crystal; symmetry; method; remark; result; experiment
2H delafossite copper aluminum oxide; -; r2SCANh; without LO-TO splitting; top zone-centre optical mode 879 cm-1; CuAlO2 (delafossite, R-3m): highest zone-centre phonon = 767 cm⁻¹ (powder, Raman spectroscopy)
ordered Cd₀.₂Zn₀.₈Se; No. 119; HSEsol; -; volume per atom 23 Å³ per atom; -
yttrium palladium fluoride YPdF₆; No. 2; r2SCAN+rVV10; -; volume per atom 14 Å³ per atom; -
Sr2CaGe2N2; P21/m; r2SCAN meta-GGA; -; theoretical energy band gap 0.0 eV; -
magnesium vanadium oxide MgVO₃; No. 2; Meep, on r2SCAN+U with the gap of HSE06; -; "wire-grid polarizer extinction ratio at 193 nm 30.4 dB; 193 nm transmittance as a wire-grid polarizer 31 %"; -
chalcopyrite lithium indium telluride; -; r2SCAN meta-GGA; -; "phononic thermal conductivity κ_ph parallel to the crystallographic a axis at room temperature from the BTE at the r2SCAN level 4.63 W m-1 K-1; lattice thermal conductivity along the b axis at room temperature (BTE, r2SCAN) 4.63 W m-1 K-1; lattice thermal conductivity along the c axis at room temperature (BTE, r2SCAN) 6.37 W m-1 K-1; r2SCAN BTE mean free path Λ_50 at 50% thermal conductivity accumulation at room temperature 144.2 nm; isotope-pure κ_ph at room temperature, averaged over directions (BTE, r2SCAN) 5.31 W m-1 K-1; fractional four-phonon contribution to the inverse lifetime of heat-carrying phonons at room temperature from Boltzmann transport theory at the r2SCAN level 22.4 %"; -
As2 S1 Se2; No. 12; AMSET without the carriers' screening of phonons (r2SCAN's bands fitted to HSE06's, with spin-orbit coupling); -; "fraction of hole scattering due to polar phonons in the pure crystal at room temperature 96 %; p-type power factor anisotropy at room temperature (AMSET, best-axis peak over worst-axis value at the same doping) 6.0; p-type PF_max (AMSET, best axis, 300 K) 13.6 μW/(cm K²); p-type conductivity at p = 10¹⁹ cm⁻³ and 300 K (AMSET) 46 S/cm; μ_p from AMSET at room temperature and 10¹⁹ holes/cm³ 29 cm2/V·s"; -
Hg1 S1 Te1 Zn1; No. 160; HSE06+D3; -; theoretical energy band gap 0.6 eV; -
Li-In-Sn compound Li₅InSn; No. 160; r2SCAN+rVV10; -; net magnetization 0.0 μB/atom; -
hafnium tantalum nitride HfTaN; No. 129; r2SCAN meta-GGA; -; "highest zone-centre vibrational wavenumber excluding the longitudinal-optical (LO) shift 538 cm-1; min. optical phonon freq. 106 cm-1; rms vibrational wavenumber 291 cm-1"; -
copper chromium telluride CuCrTe₂; No. 160; r2SCAN meta-GGA; -; "shear modulus 27 GPa; elastic modulus 71 GPa"; -
CdAl4O7; C2/c; HSE06 hybrid DFT; -; "theoretical direct gap E_g^dir 4.92 eV; theoretical band gap with SOC 4.92 eV; mass density 3.78 g/cm^3; decomposition energy (negative if stable) -3 meV per atom"; -